DFT results

| Compound | Space group | System | Functional | Remark | Result | expt. |
|---|---|---|---|---|---|---|
| La9C56 | C2/m | - | GGA-PBEsol | - | formation energy per atom -0.11 eV per atom | - |
| InLiTe | R3̄m | - | r2SCAN+rVV10 | - | formation energy per atom -0.68 eV per atom | - |
| Nb12WC13 | R-3 | - | r2SCAN meta-GGA | - | atomic volume 11.2 Å3/atom | - |
| GaMn₂MgSiTe₆ | P31c | - | r2SCAN meta-GGA | - | D_calc 5.41 g/cm³; decomposition energy ΔEd (compound minus competing phases) 79 meV/atom; cohesive energy Ec 3.12 eV per atom; DOS at the Fermi level 0.19 per eV per atom | - |
| Y₂LiSbO₆ | P2₁/c | - | r2SCAN meta-GGA | - | G 60 GPa; Young modulus 153 GPa | - |
| Zr₈O₃N₉ | R3̄ | - | r2SCAN meta-GGA | - | formation energy per atom -2.15 eV per atom | - |
| CrSi₂N₄ | R3m | - | HSE06 hybrid DFT | - | theoretical bandgap 1.60 eV | - |
| Mg₃Sr₄ | I4/mmm | - | HSE06 hybrid DFT | - | theoretical bandgap 0.00 eV | - |
| Tb₁₉As₇Se₁₈ | Cm | - | HSE06 hybrid DFT | 4f levels left out | theoretical Eg^dir 1.19 eV; theoretical Eg^SOC 0.66 eV | - |
| MoTiZnBi₂O₉ | C2 | - | HSE06 hybrid DFT | - | theoretical bandgap 3.16 eV | - |
| Ba₄As₂Te | Pnma | (102) surface plane | r2SCAN+rVV10 | - | surface formation energy 0.64 J/m2 | - |
| beta-germanium diselenide | P2₁/c | - | DD-RSH-CAM with spin-orbit coupling | - | theoretical bandgap 2.94 eV | band gap 2.74 eV (at an unstated temperature) |
| CuAg7In23BAs16Se16 | P-42m | - | a learned potential, on a structure that the potential relaxed and DFT didn't | - | V_MLIP (MLIP-relaxed geometry, not DFT-relaxed) 26.72 Å3/atom; E_f (MLIP energy and geometry, not DFT-relaxed) -0.376 eV per atom; ΔE_MLIP vs. competing phases (MLIP-relaxed, not DFT-relaxed) 48 meV/atom | - |
| CrGaMgO₄ | Imma | - | HSE06 hybrid DFT | - | theoretical Eg^dir 4.94 eV | - |
| TlCuSc2S4 | P2/m | - | r2SCAN+rVV10 | - | atomic volume 20.4 Å3/atom | - |
| Ba₂Sr₂O₇ | Pmma | - | r2SCAN+rVV10 | - | compression modulus 74 GPa | - |
| wurtzite zinc selenide | P6₃mc | - | HSE06 hybrid DFT | - | theoretical bandgap 2.51 eV | band gap 2.8 eV (wurtzite, 0 K, direct) |
| Sn₈BePd₃₉Sc₇Si | Imm2 | (101) surface plane | r2SCAN meta-GGA | - | surface formation energy 1.47 J/m2 | - |
| ScCuBaS₃ | Cmcm | neutral sulfur-site vacancy, μ_S at the S-rich limit | r2SCAN meta-GGA | - | formation energy 3.71 eV | - |
| BiCo₆Sc₁₂ | Im3̄ | - | r2SCAN meta-GGA | - | G 43 GPa; Young modulus 110 GPa | - |
| Y3InO6 | R-3 | - | HSE06 hybrid DFT | - | theoretical bandgap 5.20 eV | Y1.5In0.5O3 (alloy, Ia-3): band gap 4.7 eV (film, UV-vis transmission) |
| Ti₅S₆ | P3̄m1 | - | r2SCAN+rVV10 | - | formation energy per atom -1.60 eV per atom | - |
| In₂Ca₇O₁₀ | P1̄ | - | r2SCAN meta-GGA | - | compression modulus 115 GPa | - |
| PbMg38O39 | I4/m | - | the study of doping limits (r2SCAN, against HSE06's band edges) | - | p-type pinning level E_pin − E_VBM -0.77 eV; n-type Fermi-level pinning position below the conduction band edge 4.25 eV | - |